{"compound": "orthorhombic copper(III) oxide", "space_group": "No. 43", "method": "r²SCAN", "lattice constant a [Å]": 9.577, "lattice constant b [Å]": 11.88, "lattice constant c [Å]": 3.447, "density [g/cm³]": 5.934, "mean distance to the nearest neighbour [Å]": 1.813, "shortest distance between two atoms [Å]": 1.791}
{"compound": "Ti2TaNbC4", "space_group": "I4/mmm", "method": "r²SCAN", "lattice constant a [Å]": 4.412, "lattice constant c [Å]": 8.792}
{"compound": "monoclinic tantalum diarsenide", "space_group": "No. 12", "method": "r²SCAN", "lattice constant a [Å]": 9.367, "lattice constant b [Å]": 3.422, "lattice constant c [Å]": 7.797, "measured": "a = 9.337, b = 3.385, c = 7.771 Å (monoclinic OsGe2-type, C2/m setting, powder XRD, on the paper's own axes)"}
{"compound": "cubic ordered Sr0.75Ca0.25O", "space_group": "No. 221", "system": "S_O defect (next to 6 Sr), substituted fraction x = 1/16", "method": "r²SCAN", "lattice constant a [Å]": 5.152, "mean distance from the doped site to its 6 nearest neighbours [Å]": 2.735, "change in volume per atom [%]": 4.202}